First-principles data

[PBEsol] Ga2MnS4 [I-4]: calculated largest spacing between adjacent energy levels near the Fermi level = 0.918 eV, calculated occupied-unoccupied gap = 0.918 eV [experimental value: band gap = 3.75 eV (single crystal, along c, spectroscopic ellipsometry)]
[r2SCAN] Mg3ZnO4 [C2/m]: calculated largest spacing between adjacent energy levels near the Fermi level = 3.074 eV, calculated occupied-unoccupied gap = 3.074 eV
[B3PW91] ordered Sc0.625In0.25Ga0.125N [Cm], substitutional P on the N site (PN) (site 7 of 8), 1/32 substitution: calculated largest spacing between adjacent energy levels near the Fermi level = 2.464 eV, calculated occupied-unoccupied gap = 2.464 eV
[r²SCANh] ZnIr2Se4 [I41/amd]: calculated largest spacing between adjacent energy levels near the Fermi level = 1.518 eV, calculated occupied-unoccupied gap = 1.518 eV
[HSE06] ordered In0.25Ga0.375Al0.375N [R3m], substitutional C on the N site (CN) (site 1 of 8), C doping level: 3.12%: calculated largest spacing between adjacent energy levels near the Fermi level = 1.116 eV, calculated occupied-unoccupied gap = 0.000 eV, largest single-site spin moment (m_max) = 0.300 μB
[HSE06] Cd4ZnS4Te [Imm2], neutral S vacancy (site 4 of 4), 30-atom cell: calculated largest spacing between adjacent energy levels near the Fermi level = 1.171 eV, calculated occupied-unoccupied gap = 1.171 eV
[HSE06] As2BaO8Ti [C2/m], neutral Ti on the As site (TiAs), 36-atom simulation cell: calculated largest spacing between adjacent energy levels near the Fermi level = 4.147 eV, calculated occupied-unoccupied gap = 0.189 eV, cell spin magnetic moment = 1 μB, largest single-site spin moment (m_max) = 0.297 μB
[LDA] pyrite-type GeN2 [Pa-3]: calculated largest spacing between adjacent energy levels near the Fermi level = 2.431 eV, calculated occupied-unoccupied gap = 2.431 eV
[r²SCAN+rVV10] LuO2 [C2/m], substitutional As on the O site (AsO) (next to 1 O), 1/16 substitution: calculated largest spacing between adjacent energy levels near the Fermi level = 2.051 eV, calculated occupied-unoccupied gap = 0.524 eV
[HSE06] BaNb2O6 [Pbam], substitutional Ge on the O site (GeO) (site 3 of 3), Ge doping level: 8.33%: calculated largest spacing between adjacent energy levels near the Fermi level = 1.372 eV, calculated occupied-unoccupied gap = 0.000 eV [experimental value: undoped BaNb2O6 (C2221): band gap = 3.77 eV (powder, diffuse reflectance)]
[HSE06+D3(BJ)] P2S5 [C2/c], Ge substituting for P, 1 in 8 (remark: doubtful): calculated largest spacing between adjacent energy levels near the Fermi level = 1.128 eV
[HSE06] 4H-CSi, substitutional Fe on the Si site (FeSi) (site 2 of 2), 1/16 substitution: calculated largest spacing between adjacent energy levels near the Fermi level = 2.352 eV, calculated occupied-unoccupied gap = 2.352 eV [experimental value: undoped CSi (4H, P63mc): band gap = 3.23 eV (300 K)]
[HSE06] NaRbS2Zn [C2/c], neutral vacant Rb site (VRb), 30-atom simulation cell (remark: doubtful: a hybrid seldom loses a moment, so this one has probably kept a false state from its start): calculated largest spacing between adjacent energy levels near the Fermi level = 3.474 eV, calculated occupied-unoccupied gap = 0.000 eV, cell spin magnetic moment = 0.000 μB, largest single-site spin moment (m_max) = 0.000 μB
[HSE12] HgSe2Te4Zn5 [P3]: calculated largest spacing between adjacent energy levels near the Fermi level = 1.835 eV, calculated occupied-unoccupied gap = 1.835 eV
[AM05] Cl2KTl [R-3m], neutral H interstitial (H_i), 28-atom simulation cell (remark: doubtful): calculated largest spacing between adjacent energy levels near the Fermi level = 1.955 eV
[HSE06+D3(BJ)] ordered Hf0.5Zr0.5SnSe4 [P-3m1], substitutional I on the Se site (ISe) (site 2 of 4), 1/24 substitution (remark: doubtful): calculated largest spacing between adjacent energy levels near the Fermi level = 0.667 eV, cell spin magnetic moment = 0.500 μB, largest single-site spin moment (m_max) = 0.048 μB